Q: What does DFT-PBE give for TaTi$_2$RuSi$_4$ [#47]?
A: The density of states within about 0.2 eV of the Fermi energy is 0.650 states/eV per atom.

Q: What does DFT-PBEsol give for CeNiSn [#194]?
A: The mean atomic volume is 21 Å³ per atom.
Experimentally, CeNiSn (Pnma) has a volume of 21.77 Å³/atom (diffraction).

Q: What does DFT-PBE give for CsInBrF$_2$ [#44] (remark: doubtful)?
A: The effective mass of electrons is 0.64 m_e.

Q: What does DFT-r2SCAN give for Na$_2$Zr$_2$MnF$_{14}$ [#12]?
A: The net magnetization is 0.2 Bohr magnetons per atom.

Task: estimate the DFT-r2SCAN result for IrHf2TaO8 [Cmm2].
Answer: formation energy per atom -3.0 eV/atom

Task: estimate the MACE-MPA-0 (machine-learned potential) result for Ta$_2$CrC$_3$ [#71] (-1% biaxial strain in the (001) plane).
Answer: strain energy per atom 3.491 meV/atom and average in-plane stress (tensile positive) -5.464 GPa

Task: estimate the DFT-PBE result for neodymium nickel silicide (NdNi9Si2) [I4_1/amd, #141].
Answer: formation energy per atom -0.5 eV/atom

Task: estimate the DFT-PBE result for PdNi$_9$Al$_2$ [#123].
Answer: a 3.600 Å, unit cell dimension c 10.72 Å, crystal density 8.231 g cm⁻³, mean nearest-neighbour distance 2.516 Å, d$_{min}$(Al–first shell) 2.512 Å and longest center-to-vertex distance in the Al coordination polyhedron 2.546 Å

Task: estimate the PET-MAD-S 1.6 (machine-learned potential) result for ordered Si$_{0.5}$Ge$_{2.5}$Sb$_4$ [#6] (remark: without LO-TO splitting).
Answer: highest Γ-point phonon frequency 342 cm-1

Task: estimate the PET-OMat-S (machine-learned potential) result for Na$_4$HgP$_2$ [#166].
Answer: mean atomic volume 27 Å³ per atom
Measurements on Na4HgP2 (R-3m) find a volume of 26.32 Å³/atom (diffraction).

Q: What does HSE06@PBE give for ordered Mg$_{0.5}$Cd$_{0.5}$S [#166]?
A: The computed band-gap energy is 2.3 eV.

Task: estimate the DFT (LDA) result for HgAg$_3$ [#221] (on the lattice of HgTi3).
Answer: compression modulus 155 GPa

Q: What does DFT-PBEsol give for CoNiO$_2$ [#166] (-2.4% biaxial strain in the (0001) plane)?
A: The net magnetization is 0.3 Bohr magnetons per atom.

Task: estimate the DFT-PBE result for BaVO$_2$S [#25].
Answer: mean atomic volume 18 Å³ per atom

Task: estimate the DFT-PBEsol result for Ta3CB2 [Amm2].
Answer: density of states within about 0.4 eV of the Fermi energy 0.399 states/eV per atom

Q: What does r2SCAN+rVV10 give for selenium [#152] (+3% biaxial strain in the (0001) plane, other dimensions held)?
A: The lowest Γ-point phonon frequency excluding acoustic modes (imaginary reported as negative) is 97.27 cm-1.

Task: estimate the MACE-MPA-0 (machine-learned potential) result for CoAg [#194].
Answer: formation energy per atom 0.5 eV/atom

Task: estimate the DFT-PBE result for zincblende beryllium sulphide.
Answer: mean atomic volume 14 Å³ per atom

Task: estimate the r2SCAN+D3(BJ) result for Mo4SSeTe6 [Pm] (-1% uniaxial strain along [010]).
Answer: longest center-to-vertex distance in the Mo coordination polyhedron 2.724 Å and strain averaged over the two transverse directions 0.206 %

Task: estimate the DFT-PBE result for TiSiO4 [F-43m] (+1.5% biaxial strain in the (001) plane, other dimensions held).
Answer: static k value 5
Experiment gives Ti0.5Si0.5O2 (alloy) a static permittivity of 23 (sol-gel film calcined at 600 C, 0.5 kHz to 13 MHz, approximate).

Task: estimate the DFT-PBE result for B2 MgAu [#221].
Answer: a 3.303 Å, crystal density 10.19 g cm⁻³, mean nearest-neighbour distance 2.861 Å, d$_{min}$(Au–first shell) 2.861 Å and longest center-to-vertex distance in the Au coordination polyhedron 2.861 Å
When MgAu (Pm-3m) is measured, a = 3.266 Å (CsCl type (B2)).

Task: estimate the DFT-PBE result for ZB gallium(III) arsenide (-0.75% biaxial strain in the (110) plane) (remark: without LO-TO splitting).
Answer: highest Γ-point phonon frequency 258 cm-1
As measured, unstrained GaAs (F-43m) has a highest zone-centre phonon of 269 cm⁻¹ (far-infrared ellipsometry).

Task: estimate the PET-OMat-S (machine-learned potential) result for RuSi2 [Fm-3m] (remark: without LO-TO splitting).
Answer: highest Γ-point phonon frequency 290 cm-1

Task: estimate the MACE-MPA-0+D3(BJ) (machine-learned potential) result for ordered Sc$_{0.25}$In$_{0.75}$N [#221] (-3% biaxial strain in the (001) plane).
Answer: mean atomic volume 12 Å³ per atom

Q: What does GFN1-xTB (tight binding) give for W$_4$SSe$_6$Te [#8] (-0.75% biaxial strain in the (100) plane)?
A: The hole conductivity effective mass (directional harmonic mean) is 0.966 m_e, the strain energy per atom is 1.284 meV/atom and the average in-plane stress (tensile positive) is -1.503 GPa.

Q: What does DFT-HSE06 give for cesium lithium yttrium chloride [#123] (P4/mmm order with 33% unlike pairs)?
A: The computed band-gap energy is 3.7 eV.
Measurements on Cs2LiYCl6 (Fm-3m) find a band gap of 7.5 eV (estimate from optical spectroscopy).

Q: What does DFT-PBEsol give for MgSiN2 [P3m1]?
A: The mean atomic volume is 11 Å³ per atom.

Task: estimate the r2SCAN+D3(BJ) result for Mg$_6$ZnS$_7$ [#166] (+2% uniaxial strain along [0001], other dimensions held).
Answer: effective mass of electrons 0.44 m_e

Task: estimate the DFT-r2SCAN result for SrAlSn [P-6m2] (on the lattice of SrAlGe).
Answer: lowest Γ-point phonon frequency excluding acoustic modes (imaginary reported as negative) -79.44 cm-1

Q: What does GFN1-xTB (tight binding) give for Bi3SbTe6 [R3m]?
A: The mean atomic volume is 30 Å³ per atom.

Task: estimate the HSE06@PBE result for 3R-indium monoselenide.
Answer: computed band-gap energy 1.0 eV
When it is measured, the band gap is 1.26 eV (γ, single crystal, 300 K, direct).

Task: estimate the DFT-r2SCAN result for rhombohedral yttrium oxyfluoride [#166].
Answer: computed band-gap energy 5.6 eV
In the lab, it shows a band gap of 7.2 eV (powder).